Simulation summary

r2SCAN meta-GGA gives Nb2MnFe3 intermetallic (space group P6_3/mmc) a bulk modulus of 164 GPa.

r2SCAN+U gives the zinc nickel oxide ZnNiO2 (space group R-3m) a modulus of rigidity of 85 GPa and a Young's modulus of 225 GPa.

r2SCAN meta-GGA gives Ga5As3Se3 (space group Pmm2) a bulk modulus of 51 GPa.

r2SCAN meta-GGA predicts that the (010) facet of CaPdSn2 intermetallic (space group Cmcm) has a surface formation energy of 0.6 J m⁻².

Boltzmann equation in r2SCAN predicts that FeSi-type OsSi has a proportion of κ_L due to wave-like phonon tunnelling at room temperature (Boltzmann equation, r2SCAN) of 0.49 %, a ratio of κ_L in the most conductive direction to that in the least conductive at room temperature (Boltzmann transport, r²SCAN) of 1.00, a lowest directional κ_L at room temperature (r2SCAN, phonon BTE) of 17.08 W/(m K), a mean relative phonon linewidth at room temperature (BTE, r2SCAN) of 0.50 %, a mean κ_lat at room temperature obtained by solving the phonon Boltzmann equation with r2SCAN force constants of 17.08 W/(m K) and a direction-averaged κ_L (r2SCAN, 300 K, 20 nm grains) of 5.5 W/(m K).

r2SCAN meta-GGA predicts that Y5Hg4Tl intermetallic (space group P4/mmm) has a bulk modulus of 71 GPa.

r2SCAN meta-GGA gives the palladium selenide Pd4Se (space group P-42_1c) a crystallographic density D_x of 10.59 g cm⁻³, a decomposition energy ΔE_d (compound minus competing phases) of -7 meV/atom, an atomization energy per atom of 3.95 eV per atom and a total density of states (TDOS) at E_F of 0.45 per eV per atom. As measured, it has a density of 10.74 g/cm³ (pycnometry).

HSE06 hybrid DFT gives HgGe(PO4)2 (space group C2/m) a total magnetic moment per atom of 0.0 μ_B/atom.

HSE06 hybrid DFT predicts that Mg2SeS (space group Pna21) has a ΔH_f of -1.5 eV per atom.

r2SCAN+rVV10 gives the (310) facet of indium aluminum nitride InAl2N3 (space group Cmc2_1) a surface formation energy of 2.3 J m⁻².

Boltzmann equation in r2SCAN gives Mg2Si5N8 (space group Cc) a proportion of κ_L due to wave-like phonon tunnelling at room temperature (Boltzmann equation, r2SCAN) of 8.58 %, a ratio of κ_L in the most conductive direction to that in the least conductive at room temperature (Boltzmann transport, r²SCAN) of 1.78, a lowest directional κ_L at room temperature (r2SCAN, phonon BTE) of 6.64 W/(m K), a mean relative phonon linewidth at room temperature (BTE, r2SCAN) of 1.55 % and an orientationally averaged κ_lat at room temperature from r2SCAN of 9.13 W/(m K).

r2SCAN meta-GGA predicts that Zr6Tc5Au intermetallic (space group P-3m1) has a total magnetic moment per atom of 0.0 μ_B/atom.

r2SCAN meta-GGA predicts that ThMn6Ga2Sn4 intermetallic (space group P6/mmm) has a crystallographic density D_x of 7.90 g cm⁻³, a decomposition energy ΔE_d (compound minus competing phases) of 32 meV/atom, an atomization energy per atom of 3.60 eV per atom and a total density of states (TDOS) at E_F of 0.52 per eV per atom.

r2SCAN meta-GGA predicts that Cu2MgSiTe4 (space group I-42m) has a crystallographic density D_x of 5.16 g cm⁻³, a decomposition energy ΔE_d (compound minus competing phases) of 24 meV/atom and an atomization energy per atom of 3.25 eV per atom.

isotropic Eliashberg theory in r2SCAN predicts that V5P2N (space group Pbam) has a superconducting critical temperature T_c from the isotropic Eliashberg equations of 1.5 K.

Boltzmann equation in r2SCAN+rVV10 gives BeCdGe2P4 (space group I-4) a proportion of κ_L due to wave-like phonon tunnelling at room temperature (Boltzmann equation, r2SCAN) of 0.27 %, a ratio of κ_L in the most conductive direction to that in the least conductive at room temperature (Boltzmann transport, r²SCAN) of 1.22, a lowest directional κ_L at room temperature (r2SCAN, phonon BTE) of 17.73 W/(m K), a mean relative phonon linewidth at room temperature (BTE, r2SCAN) of 0.47 % and a mean κ_lat at room temperature obtained by solving the phonon Boltzmann equation with r2SCAN force constants of 20.36 W/(m K).

r2SCAN meta-GGA predicts that Co13Ni16 (space group I-43m) has a crystallographic density D_x of 9.04 g cm⁻³, a decomposition energy ΔE_d (compound minus competing phases) of 83 meV/atom, an atomization energy per atom of 4.63 eV per atom and a total density of states (TDOS) at E_F of 0.83 per eV per atom.

r2SCAN+rVV10, at 300 K with vibrations gives Nb3Te4Se2 (space group C2/m) a vibrationally corrected r²SCAN volume at room temperature of 25.53 Å³/atom.

HSE06 hybrid DFT gives the copper zinc indium sulfide Cu2ZnIn2S5 (space group Cm) a theoretical min. direct gap of 1.17 eV.

r2SCAN, for the best-conducting or the mean polarisation gives the samarium gold silicide SmAu2Si2 (space group I4/mmm) (wavelength: 450, thickness: 10) a photon energy for an interband contribution of 1 to the imaginary permittivity (light polarized along the best-conducting direction or polarization-averaged) of 0.31 eV.

perturbation theory (r2SCAN) gives Cd2SiS4 (space group I-42m) an ε_∞ (AMSET input) of 4.9.

r2SCAN meta-GGA gives Sm9Ga4 intermetallic (space group I4/m) a ΔH_f of -0.5 eV per atom.

Boltzmann equation in r2SCAN gives Zn2GeTe4 (space group I-42m) a proportion of κ_L due to wave-like phonon tunnelling at room temperature (Boltzmann equation, r2SCAN) of 1.27 %, a ratio of κ_L in the most conductive direction to that in the least conductive at room temperature (Boltzmann transport, r²SCAN) of 1.43, a lowest directional κ_L at room temperature (r2SCAN, phonon BTE) of 3.92 W/(m K), a mean relative phonon linewidth at room temperature (BTE, r2SCAN) of 1.14 % and an orientationally averaged κ_lat at room temperature from r2SCAN of 4.49 W/(m K).

HSE06 hybrid DFT predicts that iridarsenite (IrAs2) has a theoretical energy gap of 1.3 eV. In the lab, it shows an optical gap of 1.0 eV (298 K, approximate).

r2SCAN meta-GGA gives the (110) surface of inverse spinel Mg2SnO4 (space group Imma) (remark: may be polar) a surface formation energy of 1.9 J m⁻².

r2SCAN+D4 gives Sb4SiSe4 (space group P-3m1) (remark: only rough, in a semimetal) a second-highest principal plasma energy divided by the highest of 1.

r2SCAN meta-GGA predicts that the (100) facet of LaNi2In2 intermetallic (space group P4/nmm) (ISPIN = 1) has a surface formation energy of 1.1 J m⁻².

G0W0 from r2SCAN, before the exciton gives the lithium gallium selenide LiGaSe2 (space group Pna2_1) a theoretical G0W0 band gap without excitonic effects of 3.78 eV.

r2SCAN meta-GGA gives alpha-Ta2C (space group P-3m1) an electron-phonon resistivity at 300 K of 14 micro-ohm cm. In the lab, it shows a resistivity of 49 μΩ cm (293 K).

r2SCAN meta-GGA predicts that AgC3N4H2 (space group Pna2_1) has a volume per atom of 12 Å³/atom. In the lab, AgC3N4H2 (Pna21) shows a volume of 11.56 Å³/atom (298 K, diffraction).

r2SCAN+DMFT at 600 K with no U on the anions, paramagnetic, from the conductivity under 0.5 eV predicts that Ti5N4 (space group I4/m) (double counting: following, bands: r2scan, kelvin: 600, wavelength: 5000) has a plasma energy from the DMFT conductivity integrated up to 0.5 eV of 4.46 eV.

r2SCAN meta-GGA gives Ta2MnAl3 intermetallic (space group P6_3/mmc) a total magnetic moment per atom of 0.0 μ_B/atom.